TaCrSe4, atomically thin sheet / PBEsol / a: 3.446 Å / lattice parameter b: 5.860 Å / average nearest-neighbor distance: 2.496 Å / thickness excluding van der Waals radii: 3.216 Å / shortest Ta–neighbor distance in the first coordination shell: 2.551 Å / distance from tantalum to the furthest atom in its first coordination sphere: 2.574 Å
TaAlCa2O6 (I4/m), external pressure of 8 GPa / LDA / a: 5.227 Å / c-axis length: 7.601 Å / ρ_calc: 6.143 g/cc / average nearest-neighbor distance: 1.964 Å / shortest O–neighbor distance in the first coordination shell: 1.851 Å / distance from oxygen to the furthest atom in its first coordination sphere: 1.949 Å
Mg4SSeTe2 (Pm), external pressure of 1.5 GPa / PBE / a: 6.014 Å / lattice parameter b: 4.315 Å / c-axis length: 8.713 Å / ρ_calc: 3.403 g/cc / average nearest-neighbor distance: 2.563 Å
Sn6PrLu (P4/mmm), -0.8% equibiaxial strain in (001) / PBE / a: 4.705 Å / c-axis length: 9.464 Å / ρ_calc: 8.149 g/cc / average nearest-neighbor distance: 3.306 Å / shortest Sn–neighbor distance in the first coordination shell: 3.300 Å / distance from tin to the furthest atom in its first coordination sphere: 3.374 Å
MoSi2-type CuHf2 (I4/mmm), +1.2% axial strain in the [001] direction / PBEsol / a: 3.121 Å / c-axis length: 11.14 Å / ρ_calc: 12.87 g/cc / average nearest-neighbor distance: 2.810 Å / shortest Cu–neighbor distance in the first coordination shell: 2.810 Å / distance from copper to the furthest atom in its first coordination sphere: 3.121 Å; vs observed: unstrained CuHf2 (C11b, I4/mmm): a = 3.164, c = 11.153 Å
CdMgSTe (P3m1), +2% equibiaxial strain in (0001) / PBE / a: 4.471 Å / c-axis length: 7.012 Å / ρ_calc: 4.055 g/cc / average nearest-neighbor distance: 2.589 Å / shortest S–neighbor distance in the first coordination shell: 2.453 Å / distance from sulfur to the furthest atom in its first coordination sphere: 2.672 Å
Bi5SbSe2Te7 (P3m1), +0.5% equibiaxial strain in (0001) / r²SCAN+D3(BJ) / a: 4.339 Å / c-axis length: 30.64 Å / ρ_calc: 7.371 g/cc / average nearest-neighbor distance: 3.048 Å / shortest Se–neighbor distance in the first coordination shell: 2.897 Å / distance from selenium to the furthest atom in its first coordination sphere: 3.111 Å
BiSbTe3 (R3m), +0.75% axial strain in the [1-100] direction / PBE+D3(BJ) / a: 4.345 Å / c-axis length: 29.88 Å / ρ_calc: 7.312 g/cc / average nearest-neighbor distance: 3.059 Å / shortest Te–neighbor distance in the first coordination shell: 3.008 Å / distance from tellurium to the furthest atom in its first coordination sphere: 3.231 Å
Mo4W3 (Fmmm), -1.6% equibiaxial strain in (001) / PBE / a: 3.122 Å / lattice parameter b: 4.417 Å / c-axis length: 31.84 Å / ρ_calc: 14.15 g/cc / average nearest-neighbor distance: 2.705 Å / shortest W–neighbor distance in the first coordination shell: 2.705 Å
In3AlN4 (Pm) / r²SCAN / a: 5.557 Å / lattice parameter b: 3.418 Å / c-axis length: 5.973 Å / ρ_calc: 6.256 g/cc / average nearest-neighbor distance: 2.021 Å / β (conventional cell): 90.24 degrees
MgZnO2 (P3m1), +3% uniaxial strain along [0001] / PBEsol / a: 3.238 Å / c-axis length: 5.284 Å / ρ_calc: 4.212 g/cc / average nearest-neighbor distance: 1.978 Å / shortest Mg–neighbor distance in the first coordination shell: 1.968 Å / distance from magnesium to the furthest atom in its first coordination sphere: 2.000 Å
rock salt AgCl (Fm-3m) / PBEsol / a: 5.449 Å / ρ_calc: 5.883 g/cc / average nearest-neighbor distance: 2.725 Å; vs observed: a = 5.55 Å, density = 5.56 g/cm³ (single crystal, 293 K)
AlGa2P3 (Cmc21), +2.4% equibiaxial strain in (100) / PBEsol / a: 3.795 Å / lattice parameter b: 20.43 Å / c-axis length: 6.478 Å / ρ_calc: 3.430 g/cc / average nearest-neighbor distance: 2.373 Å / shortest Ga–neighbor distance in the first coordination shell: 2.370 Å
Al4CuNi3 (R-3m), -2% equibiaxial strain in (0001) / PBEsol / a: 3.995 Å / c-axis length: 20.20 Å / ρ_calc: 6.201 g/cc / average nearest-neighbor distance: 2.445 Å / shortest Cu–neighbor distance in the first coordination shell: 2.469 Å / distance from copper to the furthest atom in its first coordination sphere: 2.559 Å
TiZrSiGe (Pmm2), -1.5% axial strain in the [100] direction / PBEsol / a: 3.711 Å / lattice parameter b: 3.850 Å / c-axis length: 4.594 Å / ρ_calc: 6.066 g/cc / average nearest-neighbor distance: 2.674 Å / shortest Ge–neighbor distance in the first coordination shell: 2.674 Å
Sn2Al2Sr3 (Immm), +4.5% equibiaxial strain in (001) / PBEsol / a: 4.662 Å / lattice parameter b: 5.107 Å / c-axis length: 19.40 Å / ρ_calc: 3.986 g/cc / average nearest-neighbor distance: 3.008 Å / shortest Sn–neighbor distance in the first coordination shell: 2.764 Å; vs observed: Sn2Al2Sr3 (Immm): a = 4.465, b = 4.944, c = 19.795 Å (diffraction, on the paper's own axes)